When neutral antisite Au on the In sublattice in trigonal Ca$_3$Au$_4$Zn$_2$In$_2$ in P$\bar{3}$m1, #164 (33-atom supercell, elemental reference states) is calculated with HSE06 hybrid DFT (remark: doubtful: it includes the strain energy of another functional's geometry), the defect formation energy is 0.42 eV. When a (11$\bar{2}$0) slab of rhombohedral Cr$_2$GaC (chromium gallium carbide) in R3m, #160 (t$_{film}$ = 8.5 Å) is calculated with DFT (PBEsol), the net moment is 0.38 μB per atom. When a (001) slab of monoclinic ScGa$_2$AlO$_6$ in C2/c, #15 (t$_{film}$ = 7.7 Å) is calculated with HISS, the ionization potential is 8.16 eV. We ran DD-RSH-CAM on tetragonal Hf$_2$Pt$_2$GaBi in I$\bar{4}$2d, #122 and found that its calculated band gap is 0.94 eV. We ran MACE-MPA-0 (machine-learned potential) on CaBe2Ge2-type TbIr2Si2 and found that its volume is 16.9 Å³ per atom. When TbIr2Si2 (I4/mmm) is measured, the volume is 16.22 Å³/atom (diffraction). When Si substituting for As (site 1 of 3) in SbAs3Te6 in P21/m (1 in 12) is calculated with r²SCAN+D3(BJ), the lattice constant a is 11.96 Å, the lattice constant b is 4.069 Å, the lattice constant c is 13.28 Å, the mean distance from the doped site to its 6 nearest neighbours is 2.776 Å and the change in volume per atom is -0.436 %. We ran HSE06 hybrid DFT on a neutral Ge vacancy (site 3 of 7) in Ge7Si3C4 in Cm (42-atom cell, from the pure elements) (remark: doubtful: it includes the strain energy of another functional's geometry) and found that its defect formation energy is 2.70 eV. We ran OFR2 on Br substituting for At (22-fold site) in BaH2At in Cm (1 in 8) (remark: doubtful: it includes the strain energy of another functional's geometry) and found that its substitution energy is -0.74 eV. When tetragonal K$_2$CdGeS$_4$ in I$\bar{4}$2m, #121 is calculated with PBEsol+D3(BJ) (remark: doubtful), the hole mass (harmonic mean over directions) is 0.896 m_e. When cubic MgIrCoAl in F$\bar{4}$3m, #216 is calculated with PET-OMat-S (machine-learned potential), the lowest optical phonon at the zone centre (negative if imaginary) is 170.2 cm⁻¹. When a (001) slab of tetragonal Rb$_2$PdH$_2$ in I4/mmm, #139 (t$_{film}$ = 12.7 Å) is calculated with HISS, the calculated band gap is 1.80 eV. We ran HSE06 hybrid DFT on CuPt-ordered In2PAs in R3m and found that its calculated widest gap near the Fermi level is 0.785 eV and its calculated gap between filled and empty levels is 0.785 eV. When a (100) slab of tetragonal Al$_2$BAs$_3$ in I$\bar{4}$m2, #119 (t$_{film}$ = 9.4 Å) is calculated with HSE06 hybrid DFT, the electron affinity is 4.66 eV. When a Cl atom occupying a C lattice site in rhombohedral trinickel carbide (12.5% Cl doping) is calculated with HSE06 hybrid DFT, the density of states within about 0.4 eV of the Fermi level is 0.340 states/eV per atom. We ran HSE06 hybrid DFT on I substituting for S (site 2 of 3) in MgCd4S5 in I-4m2 (1 in 15) and found that its calculated widest gap near the Fermi level is 2.230 eV and its calculated gap between filled and empty levels is 0.000 eV. We ran N12 on a (100) slab of monoclinic Sr$_3$PdCu in P2$_1$/m, #11 (t$_{film}$ = 14.1 Å) and found that its density of states within about 0.2 eV of the Fermi level is 0.519 states/eV per atom. We ran r²SCAN+D3(BJ) on a sheet of Hf2VS6 in R-3 (1 layer) and found that its energy of formation is -1.48 eV per atom. We ran HSE06 hybrid DFT on a neutral B-on-S antisite in Nb4B2SnS in P-6m2 (32-atom cell, from the pure elements) (remark: doubtful: it includes the strain energy of another functional's geometry) and found that its defect formation energy is 2.30 eV. When neutral interstitial C in hexagonal HfZrCS in P$\bar{6}$m2, #187 (32-site supercell) is calculated with r2SCAN meta-GGA, the density of states within about 0.4 eV of the Fermi level is 0.245 states/eV per atom. When a Fe atom occupying a Ni lattice site in trigonal K$_2$PdNiH$_6$ in P$\bar{3}$m1, #164 (substitution level 1/6) is calculated with r2SCAN meta-GGA, the substitution energy is 1.00 eV. When a substitutional Ir dopant (site 2 of 2) in 4H hexagonal metallic silver (substitution level 1/36) is calculated with DFT (PBEsol) (remark: doubtful: the k-mesh, or the interpolation on it, may be too coarse), the density of states within about 0.4 eV of the Fermi level is 0.331 states/eV per atom. When monoclinic Li$_2$PtO$_3$ (lithium platinate) in C2/m, #12 is calculated with SevenNet-0+D3(BJ) (machine-learned potential), the lowest optical phonon at the zone centre (negative if imaginary) is 106.7 cm⁻¹. We ran r²SCAN+SOC on neutral antisite Zn on the Y sublattice (next to 2 Se, 3 Te and 1 Zn) in rhombohedral Y$_8$ZnTe$_4$Se$_3$ in R$\bar{3}$m, #166 (32-atom supercell, elemental reference states) (remark: doubtful: it includes the strain energy of another functional's geometry) and found that its defect formation energy is 2.18 eV. When a neutral Tl vacancy defect in tetragonal Tl$_2$HgSiSe$_4$ in I$\bar{4}$2m, #121 (32-atom supercell, elemental reference states) is calculated with HSE06 hybrid DFT (remark: doubtful: it includes the strain energy of another functional's geometry), the defect formation energy is 1.56 eV. When monoclinic caustic soda is calculated with r2SCAN meta-GGA, the lattice constant a is 3.375 Å, the lattice constant b is 3.360 Å and the lattice constant c is 5.662 Å. When tetragonal LaPd$_4$Ge$_2$ in P4$_2$/mnm, #136 is calculated with DFT (PBEsol), the bulk modulus is 146 GPa. When a (101) slab of tetragonal Sc$_2$Cu$_2$Bi in P4/mbm, #127 (t$_{film}$ = 10.0 Å) is calculated with r²SCAN+SOC, the work function is 3.29 eV. When Ti3InN in Pm-3m is calculated with PBEsol+DMFT, the largest lasting moment of a d shell in the paramagnet is 0.250 μB and the largest instantaneous moment of a d shell is 1.620 μB. We ran HSE06 hybrid DFT on Ta2CrS6 in C2/m and found that its density of states within about 0.4 eV of the Fermi level is 0.212 states/eV per atom, its spin polarisation near the Fermi level is -41.24 % and its largest spin moment on one atom is 2.834 μB. When tetragonal HfZr$_4$C$_4$ in I4/m, #87 is calculated with DFT (PBEsol) (remark: without LO-TO splitting), the top optical phonon is 621 cm⁻¹. When a (110) slab of cubic CuAuSn in F$\bar{4}$3m, #216 (t$_{film}$ = 6.4 Å) is calculated with HSE06 hybrid DFT (remark: doubtful), the work function is 4.42 eV. We ran r2SCAN meta-GGA on monoclinic Sr$_4$CdInSnSi in Cm, #8 and found that its density is 4.447 g/cm³, its mean distance to the nearest neighbour is 3.108 Å, its lattice constant a is 9.666 Å, its lattice constant b is 9.239 Å, its lattice constant c is 13.04 Å and its β of the conventional cell is 111.6 °.